{"compound": "A-Gd2O3", "method": "GGA-PBEsol", "volume [Å³ per atom]": 13.9, "experiment": "Gd2O3 (Ia-3): volume 15.70 Å³/atom (diffraction)"}
{"compound": "HfSSe", "system": "neutral sulfur-on-selenium antisite defect in a sheet, under +2.4% of biaxial strain in its plane, 36-atom cell", "method": "GGA-PBE", "remark": "doubtful", "ionization potential [eV]": 6.08}
{"compound": "Bi2GeSe2Te2", "space_group": "R3m", "method": "LDA", "remark": "doubtful: the gap is so narrow that the bands may be inverted", "hole mass (harmonic mean over directions) [m_e]": 0.077}
{"compound": "In2SeTe", "system": "(110)-oriented film, about 9 Å thick ({100} on the underlying cubic axes), with La for the outermost In", "method": "LDA", "density of states within about 0.2 eV of the Fermi level [states/eV per atom]": 0.332}
{"compound": "Ge6S3Se2Te", "space_group": "P3m1", "system": "neutral tellurium-on-sulfur antisite defect (site 2 of 3), 36-atom cell, from the pure elements", "method": "SevenNet-0 (machine-learned potential)", "remark": "doubtful: it relaxed to a cell whose proportions differ from the given one's by over 8%", "defect formation energy [eV]": 0.19}
{"compound": "Fe3Sn", "system": "(0001) film, about 8 Å thick", "method": "optB88-vdW", "work function [eV]": 4.47}
{"compound": "ScSbSeTe2", "space_group": "Cm", "system": "sheet, 1 layer", "method": "PBE+D3(BJ)", "ionization potential [eV]": 4.74}
{"compound": "As2Ga5P2Sb", "space_group": "R3m", "method": "PET-MAD-S 1.6+D3(BJ) (machine-learned potential)", "volume [Å³ per atom]": 22.5}
{"compound": "Al2CaSi2", "space_group": "P-3m1", "system": "neutral vacant calcium site, under +1% of biaxial strain in the (0001) plane, 30-atom cell", "method": "GGA-PBEsol", "density of states within about 0.4 eV of the Fermi level [states/eV per atom]": 0.253}
{"compound": "WSO6", "space_group": "R-3", "method": "GGA-PBE", "remark": "doubtful: the cell and its end members may not have kept one structure", "energy of mixing from WO3 and SO3 in the R-3c structure [meV/atom]": -59.47}
{"compound": "Al3AsP2", "space_group": "Imm2", "system": "(100) face, 7.8 Å film", "method": "revPBE+D3(BJ)", "remark": "doubtful: it includes the strain energy of another functional's geometry", "surface energy [J/m²]": 1.27}
{"compound": "2H-CSi", "space_group": "P6_3mc", "system": "(11-20) face, 4.6 Å film, hydrogen-capped", "method": "r²SCAN", "ionization potential [eV]": 5.68}
{"compound": "As3O16SbTa4", "space_group": "P2", "method": "GGA-PBE", "calculated band gap [eV]": 2.90}
{"compound": "wurtzite GaSb", "space_group": "P6_3mc", "system": "(10-10) face, 11.2 Å film", "method": "GGA-PBEsol", "mean distance to the nearest neighbour [Å]": 2.616, "distance between the film's outermost nuclei [Å]": 9.290, "shortest distance between two atoms [Å]": 2.570}
{"compound": "BiO2ScSe", "space_group": "Cmcm", "method": "B3LYP", "calculated band gap [eV]": 2.12}
{"compound": "CoGePtSi", "space_group": "Pmc2_1", "system": "(010) face, 18.1 Å film", "method": "GGA-PBEsol", "mean distance to the nearest neighbour [Å]": 2.311, "distance between the film's outermost nuclei [Å]": 16.65, "shortest distance between two atoms [Å]": 2.259}